According to DFT-PBEsol, ordered Ra2SrSe1.5S1.5 [C2, No. 5] has a volume of 33.8 Å³/atom. According to WC, intermetallic LaSc2In3 [P4/mmm, No. 123] has a volume of 24.1 Å³/atom. According to DFT-PBEsol, GeO2 [Ima2] has a volume of 19.2 Å³/atom. Measurements on GeO2 (P42/mnm) find a volume of 9.23 Å³/atom (diffraction). At the DFT (r2SCAN) level, YRhH6 (yttrium rhodium hydride) [R-3m, No. 166] shows a volume of 8.2 Å³/atom. According to DFT (r2SCAN), intermetallic PdCu4In [F-43m, No. 216] has a volume of 13.5 Å³/atom. At the SevenNet-0 (machine-learned potential) level, TiGaSi (titanium gallium silicide) [Cmcm, No. 63] shows a volume of 15.2 Å³/atom. According to DFT (r2SCAN), Ba2MgS2Br2 [I4/mmm, No. 139] (-2% isotropic strain within the (100) plane) has a volume of 28.6 Å³/atom. According to PET-OMat-S (machine-learned potential), cubic BaF2 (-0.8% isotropic strain within the (110) plane) has a volume of 20.5 Å³/atom. As measured, unstrained BaF2 (Fm-3m) has a volume of 19.86 Å³/atom (diffraction). At the vdW-DF level, SrSnSe2 (strontium tin selenide) [Cm, No. 8] shows a volume of 32.2 Å³/atom. At the HSE12s level, intermetallic In7Sn2 [P-31m, No. 162] shows a volume of 26.8 Å³/atom. According to MS0, Sc3Se2S [Immm, No. 71] (uniaxial strain ε = -1% along [001]) has a volume of 19.7 Å³/atom. According to PET-OMAD-S (machine-learned potential), CuSiPS [R3m] has a volume of 17.4 Å³/atom. At the DFT (LDA) level, cubic Cs2NaAlF6 [Fm-3m] (+1% biaxial strain in the (001) plane) shows a volume of 14.9 Å³/atom. Measurements on unstrained Cs2NaAlF6 (R-3m) find a volume of 16.42 Å³/atom (diffraction). At the DFT-PBEsol level, Rh3P2 (rhodium phosphide) [P-4m2, No. 115] shows a volume of 13.6 Å³/atom. According to hybrid DFT (HSE06), intermetallic CoIrPt4 [C2/m, No. 12] (remark: doubtful) has a volume of 14.7 Å³/atom. According to HSE12s, intermetallic TiMo3 [Immm, No. 71] has a volume of 15.3 Å³/atom.